Calculations on zinc cyanamide (ZnCN2) (space group No. 166) with rev-vdW-DF2 (remark: doubtful) yield an effective mass of electrons of 0.66 m_e.
With r2SCAN+SOC, we obtain for PbSnZnSe3 (space group No. 107) a formation energy per atom of -0.46 eV atom⁻¹.
With HSE, we obtain for Mo3Rh4Co (space group No. 35) a calculated energy gap of 0.00 eV.
Calculations on SiSn (space group No. 156) with WC yield a calculated energy gap of 0.27 eV.
Calculations on NiCd6 (space group No. 166) with SCAN+rVV10 yield a N(E) within ~0.2 eV of E_F of 0.258 states/eV per atom.
With evGW0@r2SCAN, we obtain for Cs2Rb2KCuSb2 (space group R-3m) (-2% biaxial strain in the (10-10) plane) a calculated energy gap of 1.81 eV.
Calculations on double perovskite Cs2AgAuCl6 (space group No. 139) (+2.4% [001] uniaxial strain) with B3LYP yield a calculated energy gap of 1.57 eV.
As measured, unstrained NbCr2 (Fd-3m) has a volume of 14.13 Å³/atom (diffraction). Calculations on C15 NbCr2 (-1% [110] uniaxial strain) with GGA-PBEsol yield a volume of 13.5 Å³ per atom.
With r²SCAN, we obtain for Sc4Co2NiZn (space group No. 166) (+4.5% [1-100] uniaxial strain) a N(E) within ~0.2 eV of E_F of 0.675 states/eV per atom, a total energy per atom referenced to zero strain of 11.95 meV/atom and a uniaxial stress (+ tensile, − compressive) of 5.283 GPa.
With r2SCAN+rVV10, we obtain for WTa3S7Te (space group Pm) a volume of 20.4 Å³ per atom.
Calculations on Al2TeSe (space group No. 187) with r2SCAN+D3(BJ) yield a formation energy per atom of -0.58 eV atom⁻¹.
With RPA@r2SCAN, we obtain for CoRhAs2 (space group P21/m) a formation energy per atom of -0.37 eV atom⁻¹.
Calculations on calcium metavanadate (CaV2O6) (space group No. 12) ((001) biaxial strain, ε = -2.4%) with r²SCAN yield a calculated energy gap of 3.19 eV.
Calculations on In2Ga2S3Te (space group No. 6) with PET-OMat-S (machine-learned potential) (remark: doubtful: it relaxed to a cell whose proportions differ from the given one's by over 8%) yield a B_0 of 16 GPa.
With r²SCAN, we obtain for Pb2YFe3O8 (space group No. 123) (in the unit cell of Ba2YFe3O8) a mean nearest-neighbor separation of 2.090 Å and an average Pb-site bond length (12 nearest neighbors) of 2.929 Å.
With sX-LDA, we obtain for C3H2F6O4S2 (space group P21) (at 2 GPa) a calculated smallest valence-to-conduction band gap at the same k-point of 7.019 eV.